Within HSE06+SOC, electrons in BaGeO₉Si₃ (P6̄c2) is found to have a Seebeck coefficient at 600 K and a carrier concentration of 1e+18 cm⁻³ of -502 μV/K, a Seebeck coefficient at 600 K and a carrier concentration of 1e+19 cm⁻³ of -306 μV/K and a Seebeck coefficient at 600 K and a carrier concentration of 1e+20 cm⁻³ of -130 μV/K. Holes in Al₂Ca₄MgO₁₄Si₃ (P1) was studied in HSE06+SOC (remark: The holes are so heavy that they may hop rather than move in bands, which the calculation assumes), where its maximum power factor divided by relaxation time at 300 K equals 8.1 ×10¹⁰ W/(m K² s), its maximum power factor divided by relaxation time at 600 K equals 9.3 ×10¹⁰ W/(m K² s) and its maximum power factor divided by relaxation time at 900 K equals 9.4 ×10¹⁰ W/(m K² s). Within r2SCAN+SOC, electrons in Ba4OCl6 (P63mc) is found to have a Seebeck coefficient at 600 K and a carrier concentration of 1e+18 cm⁻³ of -657 μV/K, a Seebeck coefficient at 600 K and a carrier concentration of 1e+19 cm⁻³ of -460 μV/K, a Seebeck coefficient at 600 K and a carrier concentration of 1e+20 cm⁻³ of -276 μV/K and a Seebeck coefficient at 600 K and a carrier concentration of 1e+21 cm⁻³ of -126 μV/K. Heusler MnPd₂Sb (Fm3̄m) was studied in r2SCAN, where its pressure coefficient of the highest-frequency mode equals 3.1 cm-1/GPa, its mode Grüneisen parameter of the highest-frequency phonon equals 2.50, its minimum Grüneisen coefficient of vibrational modes with wavenumbers of at least 50 cm-1 equals 2.5 and its bulk modulus B equals 132 GPa. La2WO6 (P212121) (at 600 K) was studied in r2SCAN, where its intragranular κ_lat along the a axis (grain size 100 nm) equals 1.4 W/m-K, its b-axis lattice thermal conductivity of a single 100 nm grain equals 1.3 W/m-K and its intragranular κ_lat along the c axis (grain size 100 nm) equals 1.3 W/m-K. Within r2SCAN, RuGa2 (Fddd) is found to have an ε(0) of 62.9. Within r2SCAN, monoclinic nickel diphosphide (temp. 300 K) is found to have an intragranular κ_lat along the a axis (grain size 100 nm) of 14 W/m-K, a b-axis lattice thermal conductivity of a single 100 nm grain of 23 W/m-K and an intragranular κ_lat along the c axis (grain size 100 nm) of 27 W/m-K. Holes in ilmenite-type calcium stannate was studied in PBEsol on HSE06 bands (remark: The power factor isn't converged with the carriers' mesh of wavevectors; At their thermal speed the carriers would travel less than 0.5 nm between collisions, so transport in bands, which the calculation assumes, doesn't hold), where its charge-carrier drift mobility μ at a temperature of 300 K equals 1.7 cm²/(V s), its μw (300 K) equals 120 cm²/(V s), its diffusion coefficient D at 300 K equals 0.044 cm²/s, its transport lifetime τtr at 300 K equals 3.8 fs, its acoustic-phonon resistivity share ρac/ρ to the nearest 5% equals 10 and its conductivity effective mass at 300 K equals 3.8 m0. Within r2SCAN+rVV10, Ca4Se3S (P2/c) (at 300 K) is found to have an a-axis phonon thermal conductivity κph of 9.2 W/m-K, a lattice thermal conductivity along the b axis of 8.9 W/m-K and a lattice thermal conductivity along the c axis of 9.5 W/m-K. SrNiCoF6 (P-31c) (at 300 K) was studied in r2SCAN+U, where its median mean free path (MFP) of heat-conducting phonons equals 19 nm, its median group velocity of heat-carrying phonons equals 2.5 km s⁻¹ and its median τph (heat carriers) equals 7.3 ps. calcium niobium fluoride (CaNb₂F₁₂) (C2) was studied in r2SCAN+rVV10 and r2SCAN (remark: signs depend on the cell's orientation), where its piezoelectric charge coefficient d34 equals -1.7 pC/N and its piezoelectric charge coefficient d36 equals 0.1 pC/N. cadmium selenite (Pnma) was studied in r2SCAN, where its volume per atom equals 13.6 Å3/atom. In the lab, it shows a volume of 13.43 Å³/atom (298 K, diffraction).